Simulation summary

| crystal | space group | functional | result | experiment |
|---|---|---|---|---|
| C$_5$H$_6$N$_2$O$_5$ | #2 | rVV10 | V/N 9 Å^3/atom | volume = 9.51 Å³/atom (298 K, diffraction) |
| cobalt nickel gallium antimonide Co$_2$Ni$_2$GaSb | #187 | MACE-MPA-0 (machine-learned potential) | minimum optical phonon frequency ω$_{min}$ at the Γ point (imaginary modes negative) -59.70 1/cm | - |